Calculated properties

crystal; symmetry; case; method; remark; result; experimental value
zinc-blende AlP; F-43m; -; PBE+D3(BJ); -; volume 20 Å^3/atom; -
Li2TaNbO6; C2, no. 5; under biaxial strain of +1% in the (100) plane; PBE; -; computed band-gap energy 3.8 eV; -
In2B3Al3N8; Pm, no. 6; -; PET-OMat-S (machine-learned potential); -; volume 10 Å^3/atom; -
ZrSnS2Se2; P2/m, no. 10; +3% biaxial strain parallel to (100), zero out-of-plane strain; optB88-vdW; doubtful: the average over energy may be far from the value at the Fermi level itself, and can even change the other way; N(E) within ~0.2 eV of E_F 0.227 states/eV per atom; -
CrGa4; C2/m, no. 12; under biaxial strain of +1% in the (001) plane; LDA; -; net magnetization 0.0 μB per atom; -
Mn2AlB2 MAB phase; -; uniaxial [100] strain of +0.5%; PBE; -; net magnetization 0.1 μB per atom; -
SnSi5Ge6; C2, no. 5; -; PET-MAD-S 1.6 (machine-learned potential); -; "G_VRH 42.69 GPa; isotropic Young's modulus in the Voigt–Reuss–Hill (VRH) scheme 107.3 GPa; Poisson's ratio (Voigt–Reuss–Hill average) 0.256; empirical-model Hv 6.446 GPa; polycrystalline longitudinal sound velocity 5.516 km/s; transverse wave speed c_T in a polycrystalline solid 3.158 km/s"; -
Heusler MgNi2In; Fm-3m; +0.75% biaxial strain in the (001) plane; PBE; -; "density 7.171 g cm⁻³; mean NN distance 2.682 Å; shortest In–neighbor distance in the first coordination shell 2.682 Å; longest center-to-vertex distance in the In coordination polyhedron 2.682 Å; out-of-plane strain ε_⊥ for the (001) orientation -1.216 %"; -
GeSi3; P3m1, no. 156; -; SevenNet-0 (machine-learned potential); without LO-TO splitting; highest optical phonon frequency at Γ 392 cm⁻¹; Si0.75Ge0.25 (diamond-type random alloy, Fd-3m): highest zone-centre phonon = 502 cm⁻¹ (film, 300 K, Raman scattering)
NbIrSi2; P21/m, no. 11; under 6 GPa pressure; PBE; -; N(E) within ~0.2 eV of E_F 0.517 states/eV per atom; -
beta-Cu2P2O7; -; under 3 GPa pressure; PBEsol; -; "longest center-to-vertex distance in the O coordination polyhedron 1.574 Å; ΔV/V -3.492 %"; -
TiTa; R-3m; -; PBEsol; -; "N(E) within ~0.2 eV of E_F 1.512 states/eV per atom; ⟨v_F⟩ 4.165 10⁵ m/s"; -